Calculated properties

Th₂CoAu₃ in P6̄m2, no. 187 was studied in PET-OMat-S (machine-learned potential), where its E_f equals -0.49 eV atom⁻¹.

Measurements on the (100) surface of Ga2O3 (C2/m) find an electron affinity of 4 eV (single crystal, (100) face, photoemission spectroscopy). The (100) surface of beta-Ga2O3 in C2/m (6.0 Å film) was studied in HSE06@PBE, where its CBM depth below vacuum equals 4.40 eV.

Within PBE, GaAl₄As₄Sb (112̄0) in R3m, no. 160 (film thickness 4.1 Å) is found to have a calculated bandgap of 1.73 eV.

Within vdW-DF-C09, Zr₂Mo₂S₇Br in Cm, no. 8 (large pair separation) (remark: doubtful: it includes the strain energy of another functional's geometry) is found to have a defect–defect interaction energy (negative if attractive) of 1.214 eV.

Within PBE0@PBE, ordered Ga₀.₅Al₀.₅Sb (112̄0) in P3m1, no. 156 (film thickness 4.4 Å) is found to have a calculated direct gap Eg,dir of 2.686 eV.

Within vdW-DF2, the Pb_Ge defect (site 1 of 2) in Mn₆Ni₁₆Ge₇ in Fm3̄m, no. 225 (substituted fraction x = 1/7) is found to have a DOS within ~0.4 eV of EF of 0.654 states/eV per atom, a net spin magnetization integrated over the cell of 23.72 Bohr magnetons and a highest spin moment of any atom of 3.735 Bohr magnetons.

Within PBE, ordered NiAs₀.₅Sb₀.₅ (112̄0) in P6̄m2, no. 187 (film thickness 9.4 Å) is found to have a work function Φ of 4.66 eV.

Within PBE+D3, GaAl₂Sb₂As (100) in Imm2, no. 44 (film thickness 10.7 Å) (remark: doubtful: it includes the strain energy of another functional's geometry) is found to have a γ_surf of 0.74 J m-2.

Within r2SCAN, LiIrGa2 in Fm-3m is found to have an E_f of -0.56 eV atom⁻¹.

Ga substituting for Cd in CdHgSe2 in P3m1 (1 in 9) was studied in PET-MAD-S 1.6 (machine-learned potential), where its substitution energy equals 0.07 eV.

InAl₂P₃ (100) in Cmc2₁, no. 36 (film thickness 17.9 Å) was studied in PBE, where its CBM depth below vacuum equals 3.93 eV.

Within LDA, WTe2 in Pmn21 is found to have a DOS within ~0.4 eV of EF of 0.289 states/eV per atom.